compound  symmetry  system  method  remark  result  lab value
Al  Fm-3m  (001) surface, 4.0 Å film  MS2  -  work function 4.45 eV  work function = 4.41 eV (fcc, (001) face)
Cu2Sb  P4/nmm  -  DFT-PBE  -  mean atomic volume 16.7 Å³ per atom  volume = 16.28 Å³/atom (diffraction)
ordered Sb2Se1.5Te1.5  Cm, monoclinic  sheet, N = 2 layers  DFT (LDA)  doubtful  CBM depth below vacuum 5.02 eV  -
InGaAlAs3  Imm2  (100) surface, 6.2 Å film  DFT-PBE  -  ionization potential (IP) 4.87 eV  -
SnSb2Se2Te2  R3m, rhombohedral  -  r2SCAN+rVV10  -  ΔE_f -0.22 eV per atom  -
MgZn2O3  Immm, orthorhombic  -  DFT-PBEsol  -  mean atomic volume 9.6 Å³ per atom  -
hexagonal-diamond Ge  -  (11-20) surface, H-capped slab of thickness 8.0 Å  DFT-PBE  -  computed energy band gap 1.35 eV  -
SnBiSbSe4  -  sheet  DFT-PBEsol  doubtful  ionization potential (IP) 5.47 eV  -
Y4Hf2TiSnO14  C2/m, monoclinic  -  TPSS  -  m_h* (harmonic average over directions) 1.093 m_0; mixing energy relative to Y4Ti3SnO14 and Y4Hf3SnO14 in the R-3m structure 1.419 meV atom⁻¹  -
ordered GaSe0.5S0.5  P3m1, trigonal  sheet, N = 2 layers  r2SCAN+D3(BJ)  -  cleavage energy E_cl 0.27 J/m²  -
In4ScAlAs2N4  P3m1  -  DFT-r2SCAN  -  density of states within about 0.4 eV of the Fermi energy 0.164 states/eV per atom; mixing energy relative to In4ScAlN6 and In4ScAlAs6 in the P3m1 structure 252.6 meV atom⁻¹  -
wurtzite AlN  P63mc  (10-10) surface, 8.1 Å film  LAK  -  ionization potential (IP) 5.89 eV  AlN (P63mc): ionisation energy = 9.5 eV (air-exposed epitaxial film, unchanged after sputter and anneal, synchrotron ARUPS)
SbSeI  Pnma, orthorhombic  substitutional bromine impurity at the iodine site, sublattice concentration 1/8  r2SCANh  -  computed largest gap near E_F 2.004 eV; computed E_gap (HOMO-LUMO) 2.004 eV  undoped SbSeI (Pnma): band gap = 1.7 eV (powder, diffuse reflectance)
InGaZnO4  R3m, rhombohedral  (11-20) surface, d_slab = 5.0 Å  DFT-PBE  -  ionization potential (IP) 5.83 eV  -
CrGeTe2  Pnnm, orthorhombic  (100) surface, d_slab = 10.2 Å  PET-OMat-S (machine-learned potential)  -  γ_surf 0.24 J/m²  -
IrCo2  Immm, orthorhombic  -  revPBE  doubtful  density of states within about 0.2 eV of the Fermi energy 1.463 states/eV per atom; ⟨v_F⟩ 2.754 10⁵ m/s  -
WMoN  I41md  (110) surface, 6.0 Å film  MACE-MPA-0 (machine-learned potential)  -  γ_surf 2.32 J/m²  -
zinc-blende Si0.5Ge0.5  -  (110) surface, H-capped slab of thickness 6.0 Å  DFT-PBE  -  ionization potential (IP) 4.73 eV  -
GaAlInP3  P3m1, trigonal  (11-20) surface, d_slab = 4.0 Å  DFT-PBEsol  -  CBM depth below vacuum 3.77 eV  -
Hf3ZrS6Se2  Cm, monoclinic  neutral sulfur-on-selenium antisite (site 2 of 2), 24-atom cell, chemical potentials of the pure elements  PET-MAD-S 1.6+D3(BJ) (machine-learned potential)  -  E_f -0.54 eV  -
ordered Sc0.5Al0.5N  P3m1, trigonal  (11-20) surface, d_slab = 10.0 Å  WC  -  ionization potential (IP) 4.29 eV  -
η-AuSn4  Ccce  -  vdW-DF  -  density of states within about 0.2 eV of the Fermi energy 0.519 states/eV per atom  -
MoP  P-6m2  (11-20) surface, 8.0 Å film  DFT-PBE  -  density of states within about 0.2 eV of the Fermi energy 0.929 states/eV per atom  -
In2SbBi  R3m  (11-20) surface, 9.5 Å film  PW91  -  CBM depth below vacuum 3.76 eV  -